Simulation summary

Q: What does HISS give for Nb2IrCo3 (R-3m) (on the lattice of Zr2IrCo3)?
A: The net spin moment is 1.04 μ_B/atom.

Task: estimate the PBEsol+SOC result for LiNiBr4 (I-4) (remark: not the ground state).
Answer: net spin moment 0.49 μ_B/atom

Q: What does BLYP give for Li₂MnSnSe₄ (I4̄) (-3% (001) biaxial strain)?
A: The net spin moment is 0.00 μ_B/atom.

Q: What does PBEsol+SOC give for YMnCoGe₂ (F222) (remark: doubtful: the result may owe much to the strain of another method's geometry)?
A: The net spin moment is 0.69 μ_B/atom.

Q: What does WC give for YMoGe (P4/nmm) (using the YTaGe cell parameters)?
A: The net spin moment is 0.04 μ_B/atom.

Task: estimate the LMBJ result for Cu2MnSiSe2Te2 (Fmm2).
Answer: net spin moment 0.62 μ_B/atom

Task: estimate the rMS-RPBEl result for NbAl₂Mn₃ (P4/mmm).
Answer: net spin moment 0.92 μ_B/atom

Task: estimate the WC result for Rb₄RuO₄ (C2/m) ([100]–[010] shear strain: +3.38%).
Answer: net spin moment 0.22 μ_B/atom

Task: estimate the DFT (PBEsol) result for Gd2Co2Si3Ge3 (C2).
Answer: net spin moment 1.37 μ_B/atom

Q: What does HSE12 give for VFeF₆ (R3̄) (+2% (0001) biaxial strain)?
A: The net spin moment is 0.38 μ_B/atom.

Task: estimate the hybrid DFT (HSE06) result for ZnMnSn (P4/nmm) (remark: not the ground state).
Answer: net spin moment 1.31 μ_B/atom

Task: estimate the rVV10 result for HfRePtSe₆ (P3m1) (using the HfZrPtSe₆ cell parameters).
Answer: net spin moment 0.11 μ_B/atom

Q: What does optB86b-vdW+SOC give for FeRhPt4 (Amm2)?
A: The net spin moment is 0.75 μ_B/atom.

Q: What does DFT-LDA give for MnAl (Pm-3m) (+1.6% biaxial strain in the (110) plane, other dimensions held)?
A: The net spin moment is 0.91 μ_B/atom.

Q: What does hybrid DFT (HSE06) give for SrFeOsO6 (P312) (remark: doubtful)?
A: The net spin moment is 0.00 μ_B/atom.

Task: estimate the rVV10 result for NiGa₂S₄ (nickel gallium sulfide) (C2/m) (-1.5% strain applied along the [010] axis).
Answer: net spin moment 0.00 μ_B/atom

Q: What does DFT (PBEsol) give for CoPdNi₂ (R3m) (-1.2% (0001) biaxial strain)?
A: The net spin moment is 0.86 μ_B/atom.

Q: What does OFR2 give for Fe₃Ni₂ (C2/m)?
A: The net spin moment is 1.81 μ_B/atom.
Experiment gives Fe0.6Ni0.4 (alloy, Fm-3m) a saturation moment per atom of 1.8 μB (experimental value quoted from Swartzendruber et al.).

Task: estimate the hybrid DFT (HSE06) result for MnCoNiTl (F4̄3m) (using the MnCoNiSn cell parameters).
Answer: net spin moment 1.49 μ_B/atom

Task: estimate the DFT (PBEsol) result for Sc3NiIn2 (P4/mmm).
Answer: net spin moment 0.05 μ_B/atom

Task: estimate the GAM result for Y₂ScRh₃Ni₆ (C2/m).
Answer: net spin moment 0.27 μ_B/atom

Q: What does r²SCAN+D4 give for CuC2N2Se2 (P-1)?
A: The net spin moment is 0.14 μ_B/atom.

Task: estimate the HSE12 result for Cu₂Co (P3̄m1).
Answer: net spin moment 0.68 μ_B/atom

Q: What does r²SCAN+D3(BJ) give for β-titanium tribromide (P6₃/mcm) (remark: doubtful: the k-mesh, or the interpolation on it, may be too coarse)?
A: The net spin moment is 0.04 μ_B/atom.